Calculated properties

(100)-oriented WTiO4 surface [I-4m2], 3.9 Å film
functional: PBE
surface energy per unit area: 0.69 J/m²

rock-salt NbC [Fm-3m]
functional: PBEsol
volume per atom: 11.0 Å^3/atom
experimental value: volume = 11.16 Å³/atom (diffraction)

(11-20)-oriented AgIn surface [P-6m2], 6.5 Å film
functional: r2SCAN
remark: doubtful: it includes the strain energy of another functional's geometry
surface energy per unit area: 0.51 J/m²

Ce2ZrO6 [P-3m1]
functional: PBE
E_f: -3.42 eV atom⁻¹

ZrTi2N3 [C2/m], Hf at the Zr position, 1 in 5
functional: PBE
mean density of states in a window of roughly ±0.4 eV centred on EF: 0.432 states/eV per atom

2H-WTe2, under +2.4% of biaxial strain in the (0001) plane
functional: PBE0@PBE
calculated width of the largest electronic gap close to EF: 1.635 eV
calculated ε(lowest unoccupied) − ε(highest occupied): 1.635 eV
experimental value: WTe2 (1T'): band gap = 0.06 eV (monolayer, film, epitaxial, approximate, spin-orbit gap, STS and ARPES)

K3NaTa2Nb2O12 [P-4m2]
functional: LAK
remark: doubtful
hole effective mass mh* harmonically averaged over directions: 1.588 m_0

(11-20)-oriented AuCrS2 surface [R-3m], 7.1 Å film
functional: LDA
largest local magnetic moment (spin contribution): 2.759 μB

PdPb2 [I4/mcm], (101) surface, 6.7 Å film
functional: LDA
calculated E_gap: 0.00 eV
experimental value: bulk PdPb2 (C16, I4/mcm): band gap = 0 eV (a metal, no gap)

GaAlN2 [R3m], Sn at the Ga position (site 2 of 4), 8.33% Sn
functional: r2SCAN
remark: doubtful
net spin magnetization integrated over the cell: 0.266 μB
largest local magnetic moment (spin contribution): 0.034 μB

NbWS2Se2 [P-6m2], Cl at the S position, 1 in 8
functional: LDA
mean density of states in a window of roughly ±0.4 eV centred on EF: 0.469 states/eV per atom

(010)-oriented monoclinic LiYO2 surface, 6.1 Å film
functional: PBEsol
IP: 4.60 eV

(11-20)-oriented MnSiSb2 surface [P3m1], 8.1 Å film
functional: LDA
mean density of states in a window of roughly ±0.2 eV centred on EF: 0.619 states/eV per atom
spin polarization P close to the Fermi level: -10.35 %
largest local magnetic moment (spin contribution): 3.638 μB

B6AsP2Sb3 [P31m]
functional: PBE
density: 5.112 g cm⁻³
mean nearest-neighbour distance: 2.064 Å
unit cell dimension a: 6.054 Å
unit-cell parameter c: 5.804 Å
mean P–neighbor distance (4 nearest neighbors): 2.041 Å
mean As–neighbor distance (4 nearest neighbors): 2.179 Å

(11-20)-oriented wurtzite AlN surface, 9.4 Å film
functional: PBE+D3
calculated minimum direct band gap: 2.960 eV
experimental value: bulk AlN (wurtzite, P63mc): band gap = 6.02 eV (298 K)

(11-20)-oriented ZrTaCN surface [P3m1], 4.7 Å film
functional: PBE
calculated E_gap: 0.00 eV

In2GaPSb2 [I-4m2]
functional: PET-MAD-S 1.6 (machine-learned potential)
volume per atom: 29.7 Å^3/atom

HfZr3S8 [P1]
functional: PBEsol
density: 5.064 g cm⁻³
mean nearest-neighbour distance: 2.512 Å
unit cell dimension a: 6.005 Å
length of lattice vector b: 6.082 Å
unit-cell parameter c: 6.362 Å
mean Zr–neighbor distance (7 nearest neighbors): 2.604 Å

rhombohedral Al4C3 [R-3m], neutral C monovacancy (5-fold site), 28-atom cell, C-rich
functional: r2SCAN+D4
remark: doubtful: it includes the strain energy of another functional's geometry
formation energy E_f: 3.79 eV

InGaAlP3 [C2221]
functional: PBE
remark: doubtful: it includes the strain energy of another functional's geometry
E_f: -0.44 eV atom⁻¹

alpha-TiCl3, two-dimensional (2D) nanosheet, 1 layer
functional: rev-vdW-DF2
mean nearest-neighbour distance: 2.414 Å
thickness between the outermost atoms: 2.817 Å
unit cell dimension a: 5.961 Å

(111)-oriented L12 Co3Pt surface, 6.2 Å film
functional: r2SCAN
magnetization M: 1.56 μ_B/atom

NbNi3 [Pmmn], Fe substituting for Nb, 1 in 8
functional: optB88-vdW
mean density of states in a window of roughly ±0.4 eV centred on EF: 0.717 states/eV per atom
spin polarization P close to the Fermi level: -4.21 %
net spin magnetization integrated over the cell: 3.4 μB
largest local magnetic moment (spin contribution): 2.697 μB

SnPb3O4 [I4mm], two-dimensional (2D) nanosheet, 1 layer
functional: rVV10
remark: doubtful
IP: 4.47 eV

aurostibite (AuSb2), (001)-oriented surface, 6.8 Å film
functional: r2SCAN+D4
remark: doubtful: it includes the strain energy of another functional's geometry
surface energy per unit area: 0.60 J/m²

anhydrite II (CaSO4), (100)-oriented surface, 10.5 Å film
functional: LDA
IP: 7.73 eV

MgTiCu2 [P4/mmm]
functional: PBE
C13: 73.75 GPa
C33: 129.3 GPa
C44: 56.62 GPa
largest local magnetic moment (spin contribution): 0.340 μB

SnPt2S6 [C2/m], sheet, 1 layer
functional: r2SCAN+D3(BJ)
electron affinity (EA): 4.69 eV

(001)-oriented body-centered tetragonal In surface, 8.6 Å film
functional: PBE
remark: doubtful: it includes the strain energy of another functional's geometry
surface energy per unit area: 0.37 J/m²
experimental value: In (I4/mmm): mean surface energy = 0.63 J/m² (generally measured just below the melting point)

Ge4STe2Se [Pm]
functional: rVV10
incompressibility: 27 GPa

(111)-oriented Na2Te surface [Fm-3m], 8.4 Å film
functional: HSE06@PBE
calculated minimum direct band gap: 2.916 eV

zinc-blende InAs [F-43m], neutral As monovacancy, 32-atom cell
functional: PBEsol
average nearest-neighbor outward relaxation at the defect site: -0.310 Å
maximum change in position of a host atom: 0.310 Å